HfPd5 [F-43m] by MACE-MPA-0 (machine-learned potential) -> atomic volume 16.7 A^3/atom
LuScN2 [C2/m] by PET-OMAD-S (machine-learned potential) -> atomic volume 11.9 A^3/atom
TaSbO5 [Pm], -1.5% biaxial strain in the (001) plane by DFT (PBEsol) (remark: without LO-TO splitting) -> top zone-centre optical mode 938 cm^-1
ordered Ta0.5Nb0.5As0.5P0.5 [Imm2], +2% (001) biaxial strain by DFT (PBE) -> longest As bond length in the first coordination shell 2.644 Å, strain along the (001) plane normal -1.793 %
zeta-Nb2O5, under uniaxial strain of +0.8% in the [010] direction by DFT (PBEsol) -> conduction-band effective mass 1.21 m_0 [experiment: Nb2O5 (α): electron mass 4 m_e (oxygen-deficient, n-type, Seebeck effect)]
HfZr2SiO8 [Cm] by SCAN (remark: doubtful) -> hole effective mass (harmonic mean over directions) 5.531 m_0
ordered Hg0.5Cd0.5S0.5Te0.5 [P3m1], under uniaxial strain of -0.75% in the [11-20] direction by PET-OMAD-S (machine-learned potential) (remark: without LO-TO splitting) -> top zone-centre optical mode 239 cm^-1
MgSnAl4O8 [F-43m] by PBEsol+D3(BJ) (remark: doubtful: it includes the strain energy of another functional's geometry) -> formation energy -2.65 eV/atom
CTiO4 [Pmn21] by DFT (PBE) -> atomic volume 13.6 A^3/atom
CaNiV3O8 [R-3m] by PBE+U -> magnetic moment 0.39 μB/atom
Mg3InAlO6 [R3m] by SevenNet-l3i5 (machine-learned potential) -> atomic volume 11.8 A^3/atom
NaBi [P4/mmm] by DFT (r2SCAN) -> average DOS within approximately ±0.2 eV of the Fermi level 0.338 states/eV per atom, avg. Fermi velocity vF 11.39 10⁵ m/s
ordered Sn0.5Si0.5O2 [F-43m], at 1.5 GPa by DFT (PBEsol) -> atomic volume 22.2 A^3/atom
Ca2TiVO6 [P4/mmm], constrained to the Sr2TiVO6 lattice by DFT (LDA) -> average DOS within approximately ±0.2 eV of the Fermi level 0.267 states/eV per atom, DOS spin polarization near EF 34.62 %, maximum spin magnetic moment on a single atom 0.487 Bohr magnetons
ordered Sc0.75Al0.125In0.125N [P2/m], uniaxially strained by +1% along [010], zero transverse strain by PET-OMAD-S (machine-learned potential) -> E(ε) − E(0) 1.359 meV/atom, uniaxial normal stress (compression negative) 3.910 GPa
Ag [Cmcm] by PET-OMat-S (machine-learned potential) -> total energy with respect to the face-centered cubic phase 93.38 meV/atom
CoNiSi2 [Pmm2], +3% shear strain between [001] and [010] by DFT (LDA) -> average DOS within approximately ±0.2 eV of the Fermi level 0.453 states/eV per atom, avg. Fermi velocity vF 3.358 10⁵ m/s, maximum spin magnetic moment on a single atom 0.000 Bohr magnetons, E(ε) − E(0) 4.843 meV/atom, τ 4.761 GPa
spinel Sn3N4 [Fd-3m] by DFT (PBEsol) -> modulus of rigidity (Hill average) 98.34 GPa, VRH-averaged elastic modulus E 248.8 GPa, C44 129.5 GPa, Vickers hardness predicted by an empirical model 14.85 GPa, isotropic aggregate VS 3.645 km s⁻¹ [experiment: shear modulus 64 GPa (γ, spinel, nanoindentation), Vickers hardness 11 GPa (load 1 N)]
YSeH [P-6m2], +1.2% uniaxial strain along [11-20] by PET-OMAD-S+D3(BJ) (machine-learned potential) -> E(ε) − E(0) 1.189 meV/atom, uniaxial normal stress (compression negative) 2.069 GPa
TaNb5C6 [R32], at 3 GPa by PET-OMat-S (machine-learned potential) -> atomic volume 11.6 A^3/atom
InGaPSb [R3m] by DFT (r2SCAN) -> atomic volume 27.2 A^3/atom
NiCoPt2 [Cmmm], -1% (010) biaxial strain by EAM (force field) -> atomic volume 12.7 A^3/atom
MoZrS4, nanosheet by DFT (PBEsol) -> avg. NN distance rNN 2.447 Å, distance between the outermost atomic planes 3.094 Å, lattice constant a 3.373 Å, b-axis length 5.862 Å, average distance from the Mo site to its 6 nearest neighbors 2.433 Å
ScHfFe4 [F-43m] by DFT (PBE) -> average DOS within approximately ±0.2 eV of the Fermi level 0.625 states/eV per atom, DOS spin polarization near EF 13.80 %, maximum spin magnetic moment on a single atom 1.922 Bohr magnetons